DFT results

Task: estimate the PET-MAD-S 1.6+D3(BJ) (machine-learned potential) result for TiSSe (I2₁2₁2₁) (uniaxially strained by +1% along [010]).
Answer: energy difference ΔE with respect to the unstrained lattice 0.147 meV per atom and uniaxial tensile stress (negative in compression) 0.178 GPa

Task: estimate the r2SCAN meta-GGA result for Nb₈TaZr₃ (R3m) (in the Zr₃TaCr₈ lattice).
Answer: electronic DOS in a window of about ±0.4 eV centered on the Fermi energy 0.883 states/eV per atom

Q: What does vdW-DF2 give for CoNbTi₂Si₄ (Pmmm) (remark: doubtful: it relaxed to a cell whose proportions differ from the given one's by over 8%)?
A: The electronic DOS in a window of about ±0.2 eV centered on the Fermi energy is 0.864 states/eV per atom.

Task: estimate the DD-RSH-CAM result for HfO₃ (Cmcm) (+1% isotropic strain within the (010) plane).
Answer: calculated lowest direct bandgap 7.259 eV and median optical excitation energy 14.24 eV

Task: estimate the vdW-DF2 result for ScSb (P6₃/mmc) (initialized in the wurtzite phase).
Answer: electronic DOS in a window of about ±0.2 eV centered on the Fermi energy 0.142 states/eV per atom, Voigt–Reuss–Hill shear modulus 12.09 GPa, polycrystalline Young's modulus (Hill) 33.35 GPa, energy relative to the rock-salt phase 117.7 meV per atom and ν (Hill average) 0.380

Task: estimate the r2SCAN meta-GGA result for TaInCr₂O₆ (R3).
Answer: mass per unit volume 7.183 g/cm3, mean nearest-neighbour (NN) spacing 2.009 Å, cell length a 5.201 Å, length of lattice vector c 14.67 Å and average distance from the Cr site to its first coordination shell 2.134 Å

Q: What does DFT (PBEsol) give for RuU₂C₂ (I4/mmm)?
A: The net magnetization is 0.05 Bohr magnetons per atom.

Q: What does rev-vdW-DF2 give for MoOBr₂ (C2/m) (at p = 2 GPa)?
A: The electronic DOS in a window of about ±0.2 eV centered on the Fermi energy is 0.389 states/eV per atom.

Q: What does DD-RSH-CAM give for thoreaulite (SnTa₂O₆) (-4.5% isotropic strain within the (010) plane)?
A: The calculated band gap is 3.18 eV.

Q: What does HSE06+BSE give for ordered Na₂Al₀.₅Ga₀.₅F₅ (C2/m) (+5.4% [100]/[010] shear strain)?
A: The lowest direct exciton binding energy is 2.260 eV, the lowest bright exciton energy is 6.422 eV, the strong-absorption onset (α = 10 μm⁻¹) is 6.312 eV, the spectral reflectance at 589 nm is 2.987 % and the refractive index at 589 nm is 1.418.

Task: estimate the DFT (PBEsol) result for InCu₇ (Fm-3m).
Answer: bulk modulus 147 GPa

Task: estimate the r2SCAN+D3(BJ) result for CCl₄ (Cmc2₁) (remark: doubtful).
Answer: directionally averaged hole effective mass (harmonic mean) 2.392 mₑ

Task: estimate the r2SCAN meta-GGA result for Pt₃RuY₂Si₄ (P-4m2).
Answer: bulk modulus 175 GPa

Q: What does PET-OMAD-S (machine-learned potential) give for CoCa₈ (Fm-3m)?
A: The mean atomic volume is 36.5 Å³/atom.

Experiment gives Sn (I41/amd) at ambient pressure a volume of 27.05 Å³/atom (diffraction).
Q: What does vdW-DF2 give for body-centered cubic Sn (at p = 3 GPa)?
A: The mean atomic volume is 31.0 Å³/atom.

Q: What does DFT-LDA give for Al₃In₃As₄P₂ (Cm)?
A: The calculated band gap is 0.83 eV.

Task: estimate the r2SCAN+rVV10 result for Si₂H₇NS (Cc) (+1.5% biaxial strain in (001), no Poisson relaxation).
Answer: mean nearest-neighbour (NN) spacing 1.376 Å, shortest bond length from N to its first coordination sphere 1.027 Å and first-shell N bond distance (max.) 1.048 Å

Q: What does DFT (PBEsol) give for BaPdSn2 (Pnma)?
A: The electronic DOS in a window of about ±0.4 eV centered on the Fermi energy is 0.435 states/eV per atom.

Q: What does HLE17 give for CO2 (Pbcn) (at 2 GPa) (remark: doubtful)?
A: The electron effective mass is 3.33 mₑ.

Task: estimate the DFT (PBEsol) result for ordered Ba₅N₂Se₀.₅S₁.₅ (P1).
Answer: ΔHf -1.17 eV atom⁻¹

Q: What does PET-OMat-S (machine-learned potential) give for SnNa₆S₄ (P6₃mc) (remark: without LO-TO splitting)?
A: The ω_max(Γ) is 263 1/cm.

Task: estimate the r2SCAN+rVV10+SOC result for C₆Cl₄S₆Os₂ (C2/m) (at p = 2 GPa).
Answer: mean atomic volume 23.2 Å³/atom

Task: estimate the HSE06+D3 result for C₈H₇SbO₂ (P2₁).
Answer: calculated lowest direct bandgap 3.395 eV

Task: estimate the r2SCAN meta-GGA result for Co₃SrO₄ (P4/mmm) (remark: doubtful).
Answer: net magnetization 1.08 Bohr magnetons per atom

Q: What does DFT (PBEsol) give for NiPtAl12 (P-1)?
A: The mean atomic volume is 15.2 Å³/atom.

Task: estimate the r2SCAN+SOC result for USbBi (P4/nmm).
Answer: electronic DOS in a window of about ±0.2 eV centered on the Fermi energy 0.778 states/eV per atom, maximum atom-resolved spin moment 2.040 μB and max. abs. orbital moment on a single atom 1.655 μB

Q: What does vdW-DF give for In₃Se₂S₂ (C2/m)?
A: The electronic DOS in a window of about ±0.2 eV centered on the Fermi energy is 0.169 states/eV per atom.

Q: What does MACE-MPA-0 (machine-learned potential) give for Ni₂PdLu₃ (P4/mmm) (+2% isotropic strain within the (100) plane)?
A: The energy difference ΔE with respect to the unstrained lattice is 7.700 meV per atom and the mean in-plane stress σ∥ (positive = tensile) is 3.214 GPa.

Task: estimate the HSE06 hybrid DFT result for In₂Sr₆O (Fm-3m).
Answer: calculated band gap 0.00 eV

As measured, unstrained Ba2WO5 (Pnma) has a band gap of 3.9 eV (powder, UV-vis diffuse reflectance).
Q: What does MS-B86bl give for Ba2WO5 (Pnma) (+1.5% shear strain between [001] and [100])?
A: The calculated band gap is 3.09 eV.

Q: What does DFT (PBEsol) give for LaRuSbO6 (P312)?
A: The wavenumber of the lowest-lying optical phonon at the Brillouin zone centre (negative if imaginary) is 121.5 1/cm.

Q: What does r2SCAN meta-GGA give for Al₃In₂NP₄ (R3m)?
A: The ΔHf is -0.47 eV atom⁻¹.